Crystal & Symmetry & System & Functional & Remark & Result & measured \\
\hline
hexagonal As2TaW & P-6m2 & - & r2SCAN & - & ΔHf -0.24 eV atom⁻¹ & - \\
LiCuAsP3 & P21 & - & r2SCAN+rVV10 & - & magnetic moment per atom 0.00 μB/atom & - \\
hexagonal LiNbO3 (LN) & P6_3 & - & HSE06 & without LO-TO splitting & ω_max(Γ) 879 cm^-1 & LiNbO3 (R-3): highest zone-centre phonon = 738 cm⁻¹ (powder, Raman scattering) \\
CuAu-I ordered As2GaIn & P-4m2 & - & r2SCAN+rVV10 & - & ΔHf -0.38 eV atom⁻¹ & - \\
monoclinic Ga6Mg5O14 & C2/m & - & r2SCAN & - & mass density 5.02 g/cm3; energy relative to competing phases 46 meV per atom; atomisation energy per atom 5.05 eV atom⁻¹ & - \\
Na3Al3W2O12 & Ia-3d & - & r2SCAN & - & shear modulus G 72 GPa; Young's modulus 179 GPa & - \\
tetragonal MgNiO2 & P4/mmm & temperature: 300 & r2SCAN+U & - & four-phonon scattering fraction for heat-carrying modes at 300 K from the Boltzmann transport equation with r2SCAN+U 7.0 %; r2SCAN+U BTE phonon MFP at 50% thermal conductivity accumulation at 300 K 282.3 nm & - \\
tetragonal Bi2Hf5Pt & I4/mcm & - & r2SCAN+rVV10 & - & mass density 14.63 g/cm3; energy relative to competing phases 52 meV per atom; atomisation energy per atom 6.05 eV atom⁻¹; electronic density of states at the Fermi level N(EF) 0.85 per eV per atom & - \\
Sr4Ge3O10 & I4/mmm & temperature: 300 & r2SCAN & - & r2SCAN BTE lattice thermal conductivity along c at 300 K 4.68 W/(m·K) & - \\
orthorhombic N4W2Zr (001) surface & Pbcn & - & r2SCAN & - & surface formation energy 2.71 J/m^2 & - \\
ZrMo8O26 & P-1 & - & r2SCAN & - & optical dielectric constant 5.41 & - \\
rhombohedral AgCl2Li & R-3m & - & HSE06 & - & calculated band gap 4.11 eV & - \\
monoclinic TaSe3 (tantalum triselenide) & P2_1/m & - & r2SCAN+rVV10 & - & ΔHf -0.74 eV atom⁻¹ & - \\
rhombohedral LaNa6Sb3 (0001) surface & R-3m & - & r2SCAN & may be polar & surface formation energy 0.46 J/m^2 & - \\
trigonal Mn2NaTe3 & P-3m1 & double counting: following, bands: r2scan, kelvin: 600, wavelength: 5000 & r2SCAN+DMFT at 600 K with no U on the anions & - & paramagnetic gap from the DMFT optics calculation 0.0 eV; 5000 nm optical reflectivity within DMFT 74 %; DMFT absorption coefficient at 5000 nm 17.6 per μm; ∫σ_DMFT(ω)dω/∫σ_band(ω)dω for ħω below 0.5 eV 83 %; solar absorptivity of the planar metal surface from dynamical mean-field theory 73 %; DMFT luminous transmittance of a 10 nm thick metallic film 66 % & - \\
trigonal Al2Cu2Ga & P-3m1 & - & r2SCAN & - & mass density 5.70 g/cm3; energy relative to competing phases 61 meV per atom; atomisation energy per atom 3.70 eV atom⁻¹; electronic density of states at the Fermi level N(EF) 0.25 per eV per atom & - \\
trigonal Ga3NaP4Sn & P3m1 & - & r2SCAN+rVV10 & - & shear modulus G 39 GPa; Young's modulus 97 GPa & - \\
Cs8NaYZr3As8 & P222 & - & r2SCAN & - & calculated Kane energy parameter of the lowest vertical band-to-band transition 0.05 eV & - \\
rhombohedral As6MoSi12 & R-3 & spin-paired calculation & r2SCAN & - & mass density 3.62 g/cm3; atomisation energy per atom 3.99 eV atom⁻¹; electronic density of states at the Fermi level N(EF) 0.119 per eV per atom & - \\
triclinic Cu3In6SiTe13Tl & P1 & - & r2SCAN & - & bulk modulus K 25 GPa & - \\
hexagonal Lu2N4Ta3 & P6_3/mmc & - & r2SCAN, harmonic & - & lowest zone-center optical phonon frequency from r2SCAN (imaginary modes shown as negative) 30 cm^-1; largest vibrational wavenumber at the Brillouin-zone centre (r2SCAN, LO shift omitted) 655 cm^-1; lowest wavenumber of the cell-doubling phonons calculated with r2SCAN (negative if imaginary) 19 cm^-1; softest unstable phonon frequency calculated with the r2SCAN functional (negative, or 0 if there is none) 0 cm^-1; maximum phonon energy ħω_max (r²SCAN) 655 cm^-1; r2SCAN phonon frequency averaged over all modes 324 cm^-1 & - \\
monoclinic BiO6Sr2Y & P2_1/c & - & r2SCAN & - & mass density 6.36 g/cm3; energy relative to competing phases -47 meV per atom; atomisation energy per atom 5.35 eV atom⁻¹ & - \\
rock-salt RbH & Fm-3m & - & r2SCAN & - & magnetic moment per atom 0.00 μB/atom & - \\
Li2BeSiS4 & I-4 & temperature: 300 & Boltzmann equation in r2SCAN & - & average κL at 300 K (BTE, r2SCAN) 15.79 W/(m·K); lowest directional κL at 300 K (r2SCAN) 15.0 W/(m·K); highest-to-lowest directional ratio of lattice thermal conductivity κl at 300 K obtained by solving the BTE with r2SCAN force constants 1.16; average relative linewidth ⟨Γ/ω⟩ at 300 K from the r2SCAN phonon Boltzmann equation 0.91 %; relative coherence contribution to the lattice thermal conductivity at 300 K (BTE, r2SCAN) 0.77 % & - \\